Calculated properties

At the Boltzmann equation in PET-MAD, on a structure that the potential relaxed and DFT didn't level, orthorhombic ordered Ge0.75Si0.25O2 (Cmmm, #65) (temperature: 300) shows a mean lattice thermal conductivity at 300 K by the Boltzmann equation in a learned potential of 39.14 W/(m K), a lattice thermal conductivity in its best direction at 300 K by the Boltzmann equation in a learned potential of 48.88 W/(m K), a lattice thermal conductivity in its worst direction at 300 K by the Boltzmann equation in a learned potential of 33.29 W/(m K), a ratio of the best direction's lattice thermal conductivity to the worst's at 300 K by the Boltzmann equation in a learned potential of 1.47, a mean lattice thermal conductivity with one isotope of each element at 300 K by the Boltzmann equation in a learned potential of 41.10 W/(m K) and a mean width of the phonons, as a share of their frequency, at 300 K by the Boltzmann equation in a learned potential of 0.78 %.
At the HSE06 level, triclinic CuCd2P2O8 (P-1, #2) shows a free path beyond which half of the heat is carried at 300 K by the Boltzmann equation in HSE06 of 39.4 nm and a share of the heat-carrying phonons' scattering that is by four-phonon collisions at 300 K by the Boltzmann equation in HSE06 of 13.9 %.
According to HSE06, rhombohedral AlCdSbS (R3m, #160) has a calculated least direct gap of 1.03 eV.
At the optB86b-vdW level, rhombohedral Pt2S3 (platinum sesquisulfide) (R-3m, #166) shows a formation energy of -0.37 eV per atom.
According to r2SCAN, Ti3ZnO (Pm-3m) has a formation energy of -1.24 eV per atom.
At the r2SCAN+U with independent particles and r2SCAN+U's gap, where absorption reaches 1 per μm level, orthorhombic VAl2O5 (Cmcm, #63) (remark: by direct transitions alone, 0.77 eV above the indirect gap) shows a photon energy at which absorption reaches 1 per μm of 1.46 eV.
According to r2SCAN+U, MgMnGe2O6 (C2/c) has a density of 4.67 g/cm³ and an energy above competing phases of 16 meV/atom.
At the r2SCAN+U level, tetragonal SnBa2Si2O8 (P4bm, #100) shows a density of 4.91 g/cm³.
At the HSE06 level, AgGa(SO4)2 (C2/m) shows a calculated band gap of 4.99 eV.
According to r2SCAN, orthorhombic PtMgCa (Pnma, #62) has a density of 6.64 g/cm³, an energy above competing phases of -48 meV/atom, a cohesive energy of 4.03 eV/atom and a states at Fermi level of 0.34 per eV per atom.
At the r2SCAN level, AuCu3-type Tl3Y (Pm-3m, #221) shows a bulk modulus of 54 GPa.
According to r2SCAN, the tetragonal ordered ScMg0.5Zn1.5 (001) surface (P4/mmm, #123) has a surface energy of 1.19 J/m².
At the HSE06 level, orthorhombic ordered Mg0.5Zn0.5S (Pna21, #33) (temperature: 300) shows a lattice thermal conductivity in its best direction at 300 K by the Boltzmann equation in HSE06 of 13.65 W/(m K), a mean lattice thermal conductivity with one isotope of each element at 300 K by the Boltzmann equation in HSE06 of 13.05 W/(m K), a share of the heat-carrying phonons' scattering that is by four-phonon collisions at 300 K by the Boltzmann equation in HSE06 of 8.0 %, a free path beyond which half of the heat is carried at 300 K by the Boltzmann equation in HSE06 of 169.4 nm, a lattice thermal conductivity along a at 300 K by the Boltzmann equation in HSE06 of 11.76 W/(m K) and a lattice thermal conductivity along b at 300 K by the Boltzmann equation in HSE06 of 12.43 W/(m K).
According to r2SCAN, hexagonal RuHfGe (P-62m, #189) has a bulk modulus of 203 GPa.
At the PBEsol level, hexagonal Ir3Ni2Sr (P6/mmm, #191) (wavelength: 633, thickness: 10) shows a least plasma energy over polarisations of 4.08 eV, a ratio of the second-greatest to the greatest of the three principal plasma energies of 1, a reflectance at 633 nm of 67 %, a plasmonic quality −ε1/ε2 at 633 nm of 0.32, a lightness L* of 86 and a redness a* of 1.
At the HSE06, on the structure from r2SCAN+U level, rhombohedral VMgO2 (R-3m, #166) shows an electronic permittivity of 4.11.
At the r2SCAN level, tetragonal Nb2Te (P4/nmm, #129) shows a bulk modulus of 55 GPa.
At the r2SCAN level, alumotantite (aluminum tantalate) shows a density of 7.52 g/cm³, an energy above competing phases of -27 meV/atom and a cohesive energy of 7.03 eV/atom. When AlTaO4 (Pbcn) is measured, the density is 7.47 g/cm³ (alumotantite).
At the vdW-DF-cx level, rhombohedral GeSbTe3 (R-3, #148) shows an exfoliation energy of 22.3 meV/Å².
According to HSE06, tetragonal Ag2SrGeS4 (I-42m, #121) has a calculated band gap of 1.36 eV. Experimentally, it has a band gap of 1.73 eV (tetragonal Ag2BaGeS4 type, powder, diffuse reflectance).
According to r2SCANh, tetragonal Zr4Sr3RaO12 (I4mm, #107) has an electronic permittivity of 4.11, a lowest optical vibration at Γ of -92 cm⁻¹ and a highest vibration at Γ, with the longitudinal shift of 797 cm⁻¹.
According to r2SCAN+rVV10, the chalcopyrite zinc tin antimonide (213) surface (remark: may be polar) has a surface energy of 0.71 J/m².
At the r2SCAN+U+rVV10 level, monoclinic Cu3O2H2F4 (P21/c, #14) shows a largest atomic moment of 0.77 μB, a magnetisation of 0.00 T and a lead of parallel spins over the best other order of -6 meV per magnetic atom.
At the r2SCAN+rVV10 level, rhombohedral TlBiSe2 (thallium bismuth selenide) (R-3m, #166) shows a shear modulus of 23 GPa and a Young's modulus of 58 GPa.